r2SCAN+rVV10 gives C₆H₁₁AlCl₂O (#2) an atomic volume of 10.1 Å³/atom. When it is measured, the volume is 10.52 Å³/atom (120 K, diffraction).
DFT (r2SCAN) predicts that Am2O3 (P-3m1) has an atomic volume of 14.8 Å³/atom. Measurements on Am2O3 (Ia-3) find a volume of 16.77 Å³/atom (diffraction).
DFT (r2SCAN) gives ScV₂Ru₃ (#123) an atomic volume of 14.3 Å³/atom.
r2SCAN+rVV10 gives CsNaTeCl₆ (#149) an atomic volume of 34.9 Å³/atom.
DFT (r2SCAN) predicts that CuSiO₃·H₂O (#148) has an atomic volume of 9.9 Å³/atom. When it is measured, the volume is 9.99 Å³/atom (diffraction).
DFT (r2SCAN) gives RbK₂TlF₆ (#14) an atomic volume of 19.3 Å³/atom.
DFT (r2SCAN) gives BaFeAsF (#129) an atomic volume of 20.7 Å³/atom.
r2SCAN+rVV10 gives La₆CBi₂ (#225) an atomic volume of 29.7 Å³/atom.
r2SCAN+rVV10 predicts that USe₂Br (#63) has an atomic volume of 26.7 Å³/atom.
r2SCAN+rVV10 predicts that C₄H₈ErNO₈ (#4) has an atomic volume of 9.3 Å³/atom. Experiment gives it a volume of 9.72 Å³/atom (290 K, diffraction).
r2SCAN+U predicts that Rb₃MgNi₂F₉ (#164) has an atomic volume of 13.5 Å³/atom.
DFT (r2SCAN) predicts that TiV₂Pd (#131) has an atomic volume of 14.6 Å³/atom.
DFT (r2SCAN) gives CsMgVO₄ (#11) an atomic volume of 20.3 Å³/atom.
DFT (r2SCAN) gives Nb2In5 (P4/mbm) an atomic volume of 21.6 Å³/atom.
r2SCAN+rVV10 gives Sr₄SnSe₅ (#79) an atomic volume of 30.0 Å³/atom.
DFT (r2SCAN) gives ZnTa4S8 (F-43m) an atomic volume of 19.2 Å³/atom.
DFT (r2SCAN) gives BaLaAg₁₀ (#47) an atomic volume of 22.0 Å³/atom.
DFT (r2SCAN) predicts that HfFeSi₂ (#62) has an atomic volume of 13.9 Å³/atom.
DFT (r2SCAN) gives CaYPd (#107) an atomic volume of 27.3 Å³/atom.
DFT (r2SCAN) gives MgTiAu₂ (#225) an atomic volume of 17.1 Å³/atom.
DFT (r2SCAN) predicts that Pb2RhF7 (P21/c) has an atomic volume of 14.6 Å³/atom. In the lab, it shows a volume of 14.57 Å³/atom (diffraction).
r2SCAN+U gives ZnMnSnO4 (P4122) an atomic volume of 12.0 Å³/atom.
r2SCAN+U gives MnAlF₅ (#71) an atomic volume of 12.2 Å³/atom. When MnAlF5 (Cmcm) is measured, the volume is 12.03 Å³/atom (diffraction).
DFT (r2SCAN) predicts that Sr₂IrZn (#38) has an atomic volume of 27.8 Å³/atom.
DFT (r2SCAN) gives Os₄Al₁₃ (#12) an atomic volume of 15.3 Å³/atom.
DFT (r2SCAN) gives Eu₂ZnN₂ (#139) an atomic volume of 16.8 Å³/atom.
r2SCAN+rVV10 gives HgP₂ (#194) an atomic volume of 22.5 Å³/atom.
DFT (r2SCAN) predicts that YbAg₂Sn (#225) has an atomic volume of 21.1 Å³/atom.
r2SCAN+rVV10 gives K₂BaCeS₄ (#74) an atomic volume of 29.3 Å³/atom.
DFT (r2SCAN) gives MgPd₆As₂ (#12) an atomic volume of 15.5 Å³/atom.
r2SCAN+rVV10 predicts that Tl₄Y₃NpTe₈ (#166) has an atomic volume of 34.5 Å³/atom.
r2SCAN+rVV10 predicts that AgHg₂PaI₆ (#164) has an atomic volume of 40.1 Å³/atom.